Simulation summary

| Compound | Space group | Method | Volume [Å³/atom] | expt. |
|---|---|---|---|---|
| orthorhombic Sr2BN2F | Pnma | r²SCAN | 16.4 | volume = 16.40 Å³/atom (diffraction) |